Within DFT-r2SCAN, LuScSi (space group I4/mmm) is found to have an atomic volume of 21.7 Å^3/atom.
Within DFT-r2SCAN, Fe14AlSn (space group Cmmm) (-2% biaxial strain in the (010) plane) (remark: doubtful) is found to have an atomic volume of 12.1 Å^3/atom.
Within PET-OMat-S (machine-learned potential), NaCdI3 (space group R-3) (+2% biaxial strain in the (0001) plane) is found to have an atomic volume of 39.0 Å^3/atom.
Ga4BPAs4 (space group Imm2) (-1% biaxial strain in the (100) plane) was studied in DFT-HSE06, where its atomic volume equals 20.0 Å^3/atom.
AlB5N4P2 (space group P-6m2) was studied in GFN1-xTB (tight binding), where its atomic volume equals 12.3 Å^3/atom.
Within DFT-PBEsol, Mo3RhPt2 (space group P3m1) is found to have an atomic volume of 15.0 Å^3/atom.
VNi7Ge2 (space group I4/mmm) was studied in DFT-PBEsol, where its atomic volume equals 12.1 Å^3/atom.
Experiment gives W10O29 (P2/m) a volume of 13.67 Å³/atom (diffraction). W10O29 (space group P2/m) was studied in HISS (remark: doubtful: the cell isn't fully relaxed), where its atomic volume equals 13.5 Å^3/atom.
Within SevenNet-l3i5 (machine-learned potential), Ti6CSe2 (space group C2/m) (-2.4% biaxial strain in the (001) plane) is found to have an atomic volume of 15.1 Å^3/atom.
Within DFT-PBEsol, WAlSe4 (space group C2/m) is found to have an atomic volume of 20.7 Å^3/atom.
Within DFT-PBEsol, MgLuPd4In2 (space group R-3m) is found to have an atomic volume of 17.3 Å^3/atom.
Ni5AgCu4Bi2 (space group Cm) was studied in MACE-MPA-0 (machine-learned potential), where its atomic volume equals 14.2 Å^3/atom.